According to r2SCAN, Ba2Ga4InMgZn2 (space group C222, No. 21) (-1% equibiaxial strain in (001)) has a total energy per atom referenced to zero strain of 1.535 meV/atom and a mean in-plane stress σ_∥ (positive = tensile) of -1.054 GPa.
At the PBEsol level, Al2As2BP (space group P3m1, No. 156) shows an elastic tensor component C13 of 47.87 GPa, an elastic tensor component C33 of 210.2 GPa, an elastic tensor component C44 of 40.32 GPa, a Poisson's ratio ν_H in the Hill approximation of 0.272, an estimated Vickers hardness (empirical correlation) of 6.945 GPa and a v_L (polycrystal) of 6.406 km s⁻¹.
At the HISS level, CHfNTi3 (space group Amm2, No. 38) shows a near-Fermi-level density of states (DOS, window half-width ≈ 0.2 eV) of 0.360 states/eV per atom.
At the MACE-MPA-0 (machine-learned potential) level, AgAl2CuO4 (space group P-6m2, No. 187) shows an elastic tensor component C44 of 35.14 GPa and a Poisson's ratio ν_H in the Hill approximation of 0.308.
At the r2SCAN level, Cu2ZnSiS4 (space group Pmn21) (+0.75% uniaxial strain along [001]) shows a total (electronic + ionic) dielectric constant of 8.8.
According to PET-OMat-S (machine-learned potential), Ag2AuSn (space group P3m1, No. 156) has an elastic tensor component C11 of 78.58 GPa, an elastic tensor component C12 of 77.12 GPa, an elastic tensor component C13 of 61.83 GPa, an elastic tensor component C33 of 128.5 GPa and an elastic tensor component C44 of 7.41 GPa.
According to rMS-RPBEl, Sr2ZrAlO6 (space group Fm-3m) has a near-Fermi-level density of states (DOS, window half-width ≈ 0.2 eV) of 0.462 states/eV per atom.
According to HSE06, CuPd2Ti (space group I4/mmm, No. 139) (using the HfPd2Cu cell parameters) has a calculated E_g of 0.00 eV.
According to PBEsol, BiPTl2 (space group I-42d, No. 122) has a ΔE_f of 0.24 eV/atom.
At the GW (G0W0@r²SCAN) level, Na2O6SeSi (space group R3, No. 146) (+0.75% equibiaxial strain in (11-20)) shows a calculated lowest direct bandgap of 6.154 eV.
Measurements on unstrained CSi (R3m) find a volume of 10.33 Å³/atom (diffraction). According to GFN1-xTB (tight binding), 4H-CSi (-1% equibiaxial strain in (11-20)) has a mean atomic volume of 11.1 Å3/atom.
According to HSE06, SiSn (space group Cm, No. 8) has a near-Fermi-level density of states (DOS, window half-width ≈ 0.2 eV) of 0.359 states/eV per atom.
At the r2SCAN level, Ag3AuCs6I2 (space group I4mm, No. 107) shows a harmonic mean of the directional hole effective masses of 0.283 m_0, a frequency of the highest optical mode at Γ in the computed cell of 73.43 cm-1 and a mixing energy relative to Cs3Au2I and Cs3Ag2I in the P4/mmm structure of 1.612 meV/atom.
When InP (F-43m) is measured, the highest zone-centre phonon is 304 cm⁻¹ (at room temperature, by Raman scattering, on a single crystal). According to HSEsol, zinc-blende InP (space group F-43m, No. 216) (shear strain of +5.4% between the [001] and [110] directions) (remark: without LO-TO splitting) has a maximum zone-center phonon frequency (no LO-TO splitting) of 313 cm-1.
In the lab, unstrained Sb2Se3 (Pnma) shows a band gap of 1.2 eV (300 K). According to HSE06+D3, antimonselite (Sb2Se3) (-2% axial strain in the [001] direction) has a calculated E_g of 1.30 eV.
At the PBEsol level, As2Rh (space group P2_1/c, No. 14) shows an elastic-constant Debye temperature T_D of 418.8 K.
At the r2SCAN level, BaGeHIn (space group P3m1, No. 156) shows a ΔE_f of -0.57 eV/atom.
According to PBEsol, Sc2Mg (space group Cmcm) has a lowest zone-center optical phonon frequency (negative if imaginary) of 90.20 cm-1.
At the MN12-L level, CrB-type BV ([010] axis strained by -2.4%, remaining dimensions unchanged) shows a near-Fermi-level density of states (DOS, window half-width ≈ 0.2 eV) of 0.265 states/eV per atom and a ⟨v_F⟩ of 4.073 10⁵ m/s.
At the HSE06 level, MoSe6TaV2 (space group R3, No. 146) (at 5 GPa) (remark: doubtful) shows a largest on-site spin moment of 2.359 μ_B.
According to r2SCAN, AgBC4N4 (space group P-43m) has a mean atomic volume of 18.9 Å3/atom.
According to HSE06+D3(BJ), S2Se2SnTi (space group P-3m1, No. 164) has a m_e* of 0.64 m_0.
According to r²SCANh, AlBiCa2O6 (space group I4/m, No. 87) (using the Sr2AlBiO6 cell parameters) has a calculated E_g of 2.31 eV.
According to HSE06, As2Ca4ClI (space group R-3m, No. 166) has an elastic tensor component C13 of 17.27 GPa, an elastic tensor component C33 of 48.94 GPa, an elastic tensor component C44 of 15.24 GPa, a Poisson's ratio ν_H in the Hill approximation of 0.261, a v_L (polycrystal) of 4.148 km s⁻¹ and a v_t (polycrystal) of 2.359 km s⁻¹.